First-principles data

Sc4Ir7Si6 (space group Im-3m), Sb_Si, 1 out of 12 by PBE -> a 8.113 Å, average distance from the dopant site to its 5 nearest neighbors 2.667 Å, change in average atomic volume 1.785 %
PbFCl-type SrFCl, Te_Cl, 1 out of 8 by r2SCAN -> a 4.154 Å, cell length c 7.231 Å, average distance from the dopant site to its 13 nearest neighbors 3.441 Å, change in average atomic volume 4.889 %
CaCuP (space group P6_3/mmc) by r2SCAN -> a 4.013 Å, cell length c 7.903 Å [experimental value: a = 4.056, c = 7.805 Å (powder XRD)]
WO3 (space group Im-3), Nb substituting for W, 1 in 8 by PBE -> a 7.697 Å, average distance from the dopant site to its 6 nearest neighbors 1.967 Å, change in average atomic volume 1.160 %
ReCoB (space group Pnma) by PBEsol -> a 5.554 Å, lattice parameter b 3.275 Å, cell length c 6.424 Å, density ρ 14.55 g/cm^3, average nearest-neighbor distance ⟨d_NN⟩ 2.150 Å, shortest interatomic contact 2.063 Å [experimental value: a = 5.648, b = 3.221, c = 6.554 Å (diffraction, on the paper's own axes)]
chalcopyrite CdGeAs2 (space group I-42d) by r2SCAN -> a 5.991 Å, cell length c 11.28 Å [experimental value: a = 5.942 Å (chalcopyrite, X-ray diffraction)]
Ta2Si (space group I4/mcm) by PBEsol -> a 6.139 Å, cell length c 5.037 Å, density ρ 13.65 g/cm^3, average nearest-neighbor distance ⟨d_NN⟩ 2.586 Å, shortest interatomic contact 2.518 Å [experimental value: a = 6.157, c = 5.039 Å (Al2Cu type, tetragonal), density 13.54 g/cm³ (X-ray)]
TiSnS3Se (space group P3m1), vanadium-on-Sn substitution, 1 out of 4 by PBE+D3(BJ) -> a 3.520 Å, cell length c 11.51 Å, average distance from the dopant site to its 6 nearest neighbors 2.403 Å, change in average atomic volume -3.021 %
stannite CuZn2GaS4 by r2SCAN -> a 5.358 Å, cell length c 10.63 Å [experimental value: a = 5.363, c = 10.587 Å (299 K, diffraction)]
Y3Sc2InN6 (space group P3m1) by r2SCAN -> a 3.354 Å, cell length c 16.26 Å
Li2ZnSnO4 (space group C2/m) by PBE -> a 10.11 Å, lattice parameter b 3.122 Å, cell length c 5.342 Å, β (conventional cell) 101.5 deg
CaPdF6 (space group R-3), Lu_Ca, 1 out of 4 by PBEsol -> a 5.254 Å, cell length c 14.53 Å, average distance from the dopant site to its 6 nearest neighbors 2.136 Å, change in average atomic volume 1.085 %
WMoS3Se (space group P3m1), P_S (site 5 of 6), 1 out of 18 by PBE+D3(BJ) -> a 3.188 Å, cell length c 24.33 Å, average distance from the dopant site to its 3 nearest neighbors 2.430 Å, change in average atomic volume -0.545 %
Ga2AlP3 (space group P3m1) by PBEsol -> a 3.853 Å, cell length c 9.434 Å, density ρ 3.550 g/cm^3, average nearest-neighbor distance ⟨d_NN⟩ 2.357 Å, shortest interatomic contact 2.353 Å
Ga2SeS (space group P-6m2) by PBE+D3(BJ) -> a 3.695 Å, cell length c 15.62 Å, density ρ 4.506 g/cm^3, average nearest-neighbor distance ⟨d_NN⟩ 2.417 Å, mean separation ⟨d⟩ between selenium and its 3 closest neighbors 2.460 Å
cubic Na2MoO4 by PBE -> a 9.216 Å, density ρ 3.495 g/cm^3, average nearest-neighbor distance ⟨d_NN⟩ 1.969 Å, mean separation ⟨d⟩ between molybdenum and its 4 closest neighbors 1.785 Å [experimental value: a = 9.109 Å (298 K, time-of-flight neutron powder diffraction), density 3.6 g/cm³ (cubic, H1_1 type)]
TiV3O8 (space group P2/m), P_O (site 3 of 4), 12.5% P substitution by PBE -> a 4.735 Å, lattice parameter b 2.857 Å, cell length c 10.58 Å, average distance from the dopant site to its 3 nearest neighbors 2.273 Å, change in average atomic volume 14.80 %
Au3CuSn4 (space group P2/m), Ga_Au (site 1 of 3), 8.33% Ga substitution by PBEsol -> a 5.376 Å, lattice parameter b 4.278 Å, cell length c 7.499 Å, average distance from the dopant site to its 8 nearest neighbors 2.793 Å, change in average atomic volume 0.248 %
Ti2TaNbC4 (space group P2/m) by PBE -> a 5.395 Å, lattice parameter b 3.122 Å, cell length c 5.410 Å
TaNbP4 (space group Cm) by PBE -> a 8.891 Å, lattice parameter b 3.286 Å, cell length c 7.548 Å
rock-salt ZnO (space group Fm-3m) by PBE -> a 4.330 Å, density ρ 6.658 g/cm^3, average nearest-neighbor distance ⟨d_NN⟩ 2.165 Å, mean separation ⟨d⟩ between zinc and its 6 closest neighbors 2.165 Å [experimental value: a = 4.28 Å (rock salt, high-pressure allotrope), density 6.91 g/cm³ (rock salt)]
Sr2TiMoO6 (space group I4/m), Al_Ti, 1 out of 4 by PBEsol -> a 5.521 Å, cell length c 7.808 Å, average distance from the dopant site to its 6 nearest neighbors 1.915 Å, change in average atomic volume -1.278 %
SnSi4Ge5 (space group I-4m2), Al_Si (site 1 of 2), 1 out of 12 by r2SCAN -> a 3.993 Å, cell length c 28.62 Å, average distance from the dopant site to its 4 nearest neighbors 2.464 Å, change in average atomic volume 0.708 %
PbSn3O4 (space group Pmm2) by PBE+D3(BJ) -> a 3.893 Å, lattice parameter b 7.732 Å, cell length c 4.833 Å, density ρ 7.160 g/cm^3, average nearest-neighbor distance ⟨d_NN⟩ 2.234 Å, mean interlayer spacing ⟨d⟩ 4.833 Å
Nb3VC2 (space group P3m1) by PBE -> a 3.092 Å, cell length c 9.717 Å, density ρ 7.301 g/cm^3, average nearest-neighbor distance ⟨d_NN⟩ 2.149 Å, shortest interatomic contact 2.074 Å
CuAu-I ordered InGaAs2, Pb_Ga, 1 out of 8 by r2SCAN -> a 4.200 Å, cell length c 5.958 Å, average distance from the dopant site to its 4 nearest neighbors 2.782 Å, change in average atomic volume 2.960 %
TiSn3S8 (space group R-3m) by PBEsol -> a 7.324 Å, cell length c 17.22 Å
Ta2Nb2C3 (space group R3m), Hf substituting for Ta (3-fold site), 1 in 8 by PBEsol -> a 3.118 Å, cell length c 30.61 Å, average distance from the dopant site to its 3 nearest neighbors 2.203 Å, change in average atomic volume 0.790 %
PbS (space group R3m) by PBEsol -> a 16.70 Å, cell length c 10.22 Å
CuInSe2 (space group P-4m2) by r2SCAN -> a 4.127 Å, cell length c 5.778 Å
WMn2Sn (space group Fm-3m), Ti_W, 25% Ti substitution by PBE -> a 6.099 Å, average distance from the dopant site to its 8 nearest neighbors 2.669 Å, change in average atomic volume 0.214 %
Zr3SiO8 (space group P-43m), vanadium-on-Si substitution, 1 out of 4 by PBEsol -> a 5.021 Å, average distance from the dopant site to its 4 nearest neighbors 1.826 Å, change in average atomic volume 0.601 %